First-principles data

CdO (R3m), +2% uniaxial strain parallel to [0001] by DFT-PBEsol → theoretical band gap 0.0 eV; vs observed: unstrained CdO (Fm-3m): optical gap = 2.5 eV (direct)
CdI2-type SiS<sub>2</sub>, +2.25% strain along [11-20], no Poisson relaxation by B3LYP → theoretical band gap 2.6 eV
Rb<sub>2</sub>HgSe<sub>2</sub> (I4/mmm), fixed K<sub>2</sub>HgSe<sub>2</sub> cell by sX-LDA → theoretical band gap 2.0 eV
4H-SnS<sub>2</sub> (P6<sub>3</sub>mc) by evGW0@r2SCAN → theoretical band gap 2.4 eV; vs observed: band gap = 2.22 eV (4-layer polytype, optical absorption)
Zr3W (Immm) by DFT-HSE06 → theoretical band gap 0.0 eV
RhCuAg<sub>4</sub> (Pmmm) by PBEsol+SOC → theoretical band gap 0.0 eV
Al<sub>2</sub>S<sub>3</sub> (I4<sub>1</sub>md) by DFT (LDA) → theoretical band gap 2.9 eV; vs observed: Al2S3 (α, P61): band gap = 4.1 eV (300 K)
Ca2CN2BrI (Cm) by DD-r2SCANH → theoretical band gap 6.2 eV
chalcopyrite MgSiP<sub>2</sub> (I-42d) by HSE12 → theoretical band gap 2.2 eV; vs observed: band gap = 2.34 eV (chalcopyrite, UV-vis-NIR transmittance)
Heusler TaNi<sub>2</sub>Ga by PBEsol+DMFT → theoretical band gap 0.0 eV
InGa3Al2Sb6 (C222) by PBEsol+D3(BJ) → theoretical band gap 0.3 eV
B2 PdAl, [110]–[001] shear strain: +2.25% by DFT-HSE06 → theoretical band gap 0.0 eV
MgSnSe<sub>2</sub> (R-3m) by DFT-PBEsol → theoretical band gap 0.3 eV
Ag<sub>3</sub>TaSe<sub>4</sub> (P-43m) by DFT-HSE06 → theoretical band gap 2.5 eV
NaCa2CsCl6 (R3) by DFT-PBEsol → theoretical band gap 5.2 eV
Sc<sub>4</sub>CN (P2/m) by HISS → theoretical band gap 0.0 eV
Zr<sub>3</sub>Ir<sub>2</sub>NiZnAl<sub>2</sub> (Amm2) by HSE12s → theoretical band gap 0.0 eV
Hf3NbAl2 (C2/m) by HSEsol → theoretical band gap 0.0 eV
MoTaSe4 (P-6m2), on the lattice of MoVSe4 by SCAN → theoretical band gap 0.0 eV
TiSe<sub>2</sub> (P4<sub>2</sub>/mnm) by SCAN → theoretical band gap 0.0 eV; vs observed: TiSe2 (P-3m1): band gap = 0.07 eV
Hf<sub>2</sub>RhNi (P4/mmm) by DFT-HSE06 → theoretical band gap 0.0 eV
MgLaCu<sub>2</sub> (Fm-3m) by HISS → theoretical band gap 0.0 eV
Bi<sub>2</sub>GeO<sub>5</sub> (Cmc2<sub>1</sub>) by HISS → theoretical band gap 4.3 eV; vs observed: Bi2GeO5 (orthorhombic, Cmc21): optical gap = 3.35 eV (powder, nanostructure, from absorption edge near 370 nm, nanosheet microflowers, UV-vis diffuse reflectance)
BaCdAu<sub>2</sub>Ag (F222) by DFT-HSE06 → theoretical band gap 0.0 eV
IBr (Cmcm), on the lattice of ICl by rVV10 (remark: doubtful: it relaxed to a cell whose proportions differ from the given one's by over 8%) → theoretical band gap 0.9 eV
RuPt (Pmma), fixed RuRh cell by DFT-PBEsol → theoretical band gap 0.0 eV
CoCu<sub>2</sub>Ag<sub>2</sub> (P3m1), pressure: 16 GPa by HISS → theoretical band gap 0.0 eV
LiNbO3-type ZnGeO<sub>3</sub> (R3c), -2% uniaxial strain parallel to [11-20] by DFT-HSE06 → theoretical band gap 3.7 eV
BVO4 (I41/amd), on the lattice of BTaO4 by PBEsol+U → theoretical band gap 0.9 eV
Al<sub>2</sub>Mn<sub>2</sub>YC (P4/mmm) by DFT-HSE06 (remark: doubtful: the cell isn't fully relaxed) → theoretical band gap 0.0 eV
CsMgAgS<sub>2</sub> (Cmme), -3% (010) biaxial strain by AM05 → theoretical band gap 2.3 eV
Ta<sub>2</sub>NbV<sub>2</sub> (Amm2) by HSE12 (remark: doubtful: it relaxed to a cell whose proportions differ from the given one's by over 8%) → theoretical band gap 0.0 eV